Simulation summary

As3Mn4Na4P [P4mm, No. 99], ε_biax = -0.8% in the (100) plane | PBEsol | largest spin moment on one atom 3.260 μB | energy relative to the unstrained cell 0.874 meV/atom | mean in-plane stress, positive in tension -0.814 GPa
Fe-Co-Ni compound Fe2Co3Ni3 [Pmmm, No. 47], ε_biax = +1.5% in the (001) plane | PBEsol | lattice constant a 3.527 Å | lattice constant b 3.563 Å | lattice constant c 6.791 Å | density 9.040 g/cm³ | mean distance to the nearest neighbour 2.443 Å | shortest distance from Fe to its first shell of neighbours 2.441 Å
Al4As2PSb [R3m, No. 160] | MACE-MPA-0 (machine-learned potential) | shear modulus (Hill average) 33.13 GPa | Young's modulus (Hill average) 86.72 GPa | elastic constant C11 124.7 GPa | elastic constant C12 52.34 GPa | elastic constant C13 47.49 GPa | elastic constant C33 135.6 GPa
gallium indium arsenide (GaIn2As3) [P3m1, No. 156] | PBEsol | volume 26.4 Å³/atom
Ge3Si5 [P3m1, No. 156], (0001)-plane biaxial strain: -1.5%, cell clamped out of plane | GFN1-xTB (tight binding) | energy relative to the unstrained cell 6.541 meV/atom | mean in-plane stress, positive in tension -3.163 GPa
iron nickel nitride (FeNiN) [P4/mmm, No. 123] | r²SCAN | density of states within about 0.2 eV of the Fermi level 0.589 states/eV per atom | mean Fermi velocity 3.091 10⁵ m/s | spin polarisation near the Fermi level -22.04 % | largest spin moment on one atom 2.838 μB
wurtzite InSb, (11-20)-plane biaxial strain: +1%, cell clamped out of plane | PBE (remark: without LO-TO splitting) | top optical phonon 162 cm-1; vs experiment: unstrained InSb (zinc blende, F-43m): highest zone-centre phonon = 180 cm⁻¹ (Raman spectroscopy)
MgZnSiO4 [I212121], +4.5% shear strain between [010] and [100] | rigid-ion Morse (force field) | energy relative to the unstrained cell 4.911 meV/atom | shear stress 3.046 GPa
GeN8Si4Sn [Pm, No. 6], ε_biax = +3% in the (001) plane | PET-MAD-S 1.6 (machine-learned potential) | energy relative to the unstrained cell 22.87 meV/atom | mean in-plane stress, positive in tension 10.48 GPa
lithium scandium bismuth oxide (LiScBi2O7) [C2, No. 5] | SevenNet-0 (machine-learned potential) | volume 14.1 Å³/atom
L10 GaTi, ε_biax = +2.4% in the (001) plane | PBEsol | lowest optical phonon at the zone centre (negative if imaginary) 201.2 cm⁻¹
indium gallium phosphide (In2Ga3P5) [R3m, No. 160] | PBE+D3(BJ) | calculated smallest direct gap 0.868 eV; vs experiment: Ga0.6In0.4P (alloy, F-43m): band gap = 1.85 eV (approximate, 30-35 nm film made by In ion implantation into GaP(111) and annealing)
lanthanum antimonide (La2Sb) [I4/mmm, No. 139], ε_biax = +1.6% in the (001) plane | PBE | calculated band gap 0.00 eV; vs experiment: unstrained La2Sb (I4/mmm): band gap = 0 eV (a metal, no gap)
AgF12LiSb2 [R-3m, No. 166], at 5 GPa | PBE | volume 16.1 Å³/atom
GeO4Ti [P312, No. 149], ε_biax = +1% in the (0001) plane | r²SCAN | mean electron mass 1.97 m_e
gold bromide (AuBr) [Fm-3m, No. 225] | LDA | volume 21.5 Å³/atom; vs experiment: AuBr (I41/amd): volume = 27.85 Å³/atom (diffraction)
NbS2Se2Ta, nanosheet, uniaxial strain of -1% parallel to the shortest primitive vector | PBEsol | transverse strain in the plane 0.178 %
In3GaTe4 [Cm] | PET-OMAD-S+D3(BJ) (machine-learned potential) | lowest optical phonon at the zone centre (negative if imaginary) 29.13 cm⁻¹
hafnium zirconium sulfide (Hf2ZrS6) [R-3, No. 148], ε_biax = -1% in the (0001) plane | HSE06@PBE | calculated band gap 1.64 eV
B1 AsLa, ε_biax = -3.6% in the (001) plane | CHGNet 0.3.0 (machine-learned potential) | volume 28.1 Å³/atom; vs experiment: unstrained AsLa (Fm-3m): volume = 28.72 Å³/atom (diffraction)
Al-Ga-Bi compound AlGaBi2 [P-4m2, No. 115] | PBEsol | density 7.918 g/cm³ | mean distance to the nearest neighbour 2.884 Å | lattice constant a 4.376 Å | lattice constant c 5.637 Å | mean distance from the Al site to its 12 nearest neighbours 3.442 Å
Fe-Co-Mn compound Fe3Co2Mn7 [P-4m2, No. 115] | PBEsol | density of states within about 0.4 eV of the Fermi level 1.497 states/eV per atom
barium strontium indium arsenide (BaSrIn2As2) [Pm, No. 6] | MACE-MPA-0 (machine-learned potential) | energy of formation -0.69 eV/atom
3R-MoSSe, (0001)-plane biaxial strain: -3%, cell clamped out of plane | GFN1-xTB (tight binding) (remark: doubtful: it relaxed to a cell whose proportions differ from the given one's by over 8%) | calculated band gap 1.14 eV; vs experiment: MoSSe (Janus 1H monolayer, P3m1): optical gap = 1.75 eV (monolayer, 77 K, photoluminescence)